ULi₃O₄ [I4/mmm] | HSE | largest single-site spin moment (m_max): 0.806 Bohr magnetons
Mn₂SrBa₂O₈ [R3̄m], (0001) plane strained biaxially by +1.5% | PBEsol+U | largest single-site spin moment (m_max): 1.849 Bohr magnetons
MnMgC₂O₆ [R3̄], (101̄0) plane strained biaxially by -1% | LDA | largest single-site spin moment (m_max): 4.812 Bohr magnetons
Al₂MnTe₄ [I4̄2m] | HISS | largest single-site spin moment (m_max): 4.673 Bohr magnetons
RhO2F6 [P-1], at 8 GPa | rVV10 | largest single-site spin moment (m_max): 1.070 Bohr magnetons
PdNiMnO₆ [P312] | MS2 | largest single-site spin moment (m_max): 2.696 Bohr magnetons
Sc3VO4Br4 [Fmm2], at 6 GPa | r2SCAN+D3(BJ) | largest single-site spin moment (m_max): 1.612 Bohr magnetons
monoclinic nickel tungstate, (010) plane strained biaxially by +1.5% | optB88-vdW (remark: not the ground state) | largest single-site spin moment (m_max): 1.567 Bohr magnetons [experimental value: NiWO4 (P2/c): ordered moment = 2.25 μB (for Ni, by neutron diffraction, on a single crystal)]
Cu₃BaO₄ [Cmmm], [001] axis strained uniaxially by +1.5% | r²SCAN | largest single-site spin moment (m_max): 0.567 Bohr magnetons | energy relative to the unstrained structure: 0.655 meV per atom | uniaxial stress (tension positive): 0.935 GPa
stannite-type InMn₂CuSe₄, -2.25% biaxial strain in (001), no Poisson relaxation | r2SCAN+rVV10 | largest single-site spin moment (m_max): 4.259 Bohr magnetons | energy relative to the unstrained structure: 10.02 meV per atom | half-trace of the in-plane stress tensor (compression negative): -3.067 GPa
MoSrF₆ [P312] | HLE17 | largest single-site spin moment (m_max): 1.825 Bohr magnetons
CuMgF₄ [P2₁/c], using the MgAgF₄ cell parameters | LDA | largest single-site spin moment (m_max): 0.706 Bohr magnetons
Cu₅W [R32], using the WPt₅ cell parameters | vdW-DF-cx | largest single-site spin moment (m_max): 0.002 Bohr magnetons
ilmenite-type NiTiO₃ | B1WC (remark: not the ground state) | largest single-site spin moment (m_max): 1.653 Bohr magnetons [experimental value: ordered moment = 2.2 μB (trigonal, for Ni, 4.2 K)]
RuAuF6 [R-3] | r2SCAN+rVV10 (remark: not the ground state) | largest single-site spin moment (m_max): 1.656 Bohr magnetons
V4TiO8 [C2/m], on the lattice of Al4TiO8 | HSE | largest single-site spin moment (m_max): 1.637 Bohr magnetons
wolframite-type nickel molybdate | SCAN+rVV10 (remark: not the ground state) | largest single-site spin moment (m_max): 1.671 Bohr magnetons [experimental value: NiMoO4 (C2/m): ordered moment = 1.62 μB (for Ni, 1.5 K, neutron powder diffraction)]
dicesium hexachloroplutonate [P3̄m1] | SCAN+rVV10 | largest single-site spin moment (m_max): 4.245 Bohr magnetons
CoFI [P2₁/m] | r2SCAN+rVV10 | largest single-site spin moment (m_max): 2.552 Bohr magnetons
NiCdC₂O₆ [R3̄], (0001) plane strained biaxially by -2% | LDA | largest single-site spin moment (m_max): 1.552 Bohr magnetons
MnHgBeSe₃ [Imm2], using the BeHgCdSe₃ cell parameters | r2SCAN+rVV10 | largest single-site spin moment (m_max): 4.429 Bohr magnetons
Ga₂Fe₂S₅ [P3̄m1] | r2SCAN+rVV10 (remark: not the ground state) | largest single-site spin moment (m_max): 3.566 Bohr magnetons
InCrBi₂O₆ [R3] | B3PW91 | largest single-site spin moment (m_max): 2.837 Bohr magnetons
gadolinium pyrosilicate [C2/m], P = 5 GPa | DD-r2SCANH | largest single-site spin moment (m_max): 6.946 Bohr magnetons